DFT results

orthorhombic Au₂GeTe₂S (space group No. 36) was studied in HSE06+D3, where its theoretical VBM–CBM gap equals 0.0 eV.
rhombohedral LiCu₃S₃ (space group No. 160) was studied in r2SCAN, where its theoretical VBM–CBM gap equals 0.0 eV.
Within HSE06, V15Si8O52(AsO4) (space group R3) is found to have a theoretical VBM–CBM gap of 3.9 eV.
triclinic LiGeTe₂ (space group No. 2) was studied in HSE06, where its theoretical VBM–CBM gap equals 1.0 eV.
cubic Pr₃Ga₅O₁₂ (space group No. 230) was studied in r2SCAN (remark: 4f levels left out), where its theoretical VBM–CBM gap equals 3.8 eV.
Within HSE06+D3, orthorhombic Pb₂₄O₂₃Se (space group No. 38) is found to have a theoretical VBM–CBM gap of 1.9 eV.
Within HSE06, monoclinic Bi₂₄CuSb₇Te₄₈ (space group No. 8) is found to have a theoretical VBM–CBM gap of 0.0 eV.
tetragonal ordered KMg₀.₅Zn₀.₅F₃ (space group No. 123) was studied in HSE06, where its theoretical VBM–CBM gap equals 7.7 eV.
Within PBEsol, cubic Ta₃Al₂C (space group No. 213) is found to have a theoretical VBM–CBM gap of 0.0 eV.
Within r²SCAN+rVV10, orthorhombic NaSn₃As₃ (space group No. 26) is found to have a theoretical VBM–CBM gap of 1.0 eV.
Within HSE06, orthorhombic Na₂Ca₂(CO₃)₃ (space group No. 38) is found to have a theoretical VBM–CBM gap of 6.7 eV. Experimentally, it has an optical gap of 6.05 eV (powder, UV cutoff edge in diffuse reflectance).
weberite-type La3TaO7 (space group Cmcm) was studied in r²SCAN+rVV10, where its theoretical VBM–CBM gap equals 3.9 eV. When it is measured, the band gap is 4.6 eV (orthorhombic weberite).
Within HSE06, CaSn2O5 (space group Cmcm) is found to have a theoretical VBM–CBM gap of 3.2 eV.
Within HSE06, chalcopyrite MgSnAs₂ is found to have a theoretical VBM–CBM gap of 1.3 eV.
triclinic Ti₅₃InC₂₇N₂₇ (space group No. 1) was studied in r2SCAN, where its theoretical VBM–CBM gap equals 0.0 eV.
Ca2SeI2 (space group R-3m) was studied in HSE06, where its theoretical VBM–CBM gap equals 3.7 eV.
trigonal NaErP₂S₆ (space group No. 163) was studied in HSE06 (remark: 4f levels left out), where its theoretical VBM–CBM gap equals 3.6 eV.
monoclinic Ba₂AlTe₄ (space group No. 11) was studied in HSE06, where its theoretical VBM–CBM gap equals 0.0 eV.
Within HSE06, CrTaO4 (space group I41md) is found to have a theoretical VBM–CBM gap of 4.0 eV. In experiments on CrTaO4 (alloy, P42/mnm), the band gap is 2.82 eV (UV-vis diffuse reflectance).
Within G0W0 with spin-orbit coupling, olivine-type Mg₂SiSe₄ is found to have a theoretical VBM–CBM gap of 3.9 eV.
Within HSE06+D3, monoclinic BiAlSe₃ (space group No. 14) is found to have a theoretical VBM–CBM gap of 2.0 eV.
Cs2BaP2O6 (space group R-3m) was studied in HSE06, where its theoretical VBM–CBM gap equals 6.1 eV.
rhombohedral ordered PbSe₀.₂₅S₀.₇₅ (space group No. 166) was studied in HSE06, where its theoretical VBM–CBM gap equals 0.8 eV.
Within HSE06, cubic AgS₂ (space group No. 205) is found to have a theoretical VBM–CBM gap of 0.0 eV.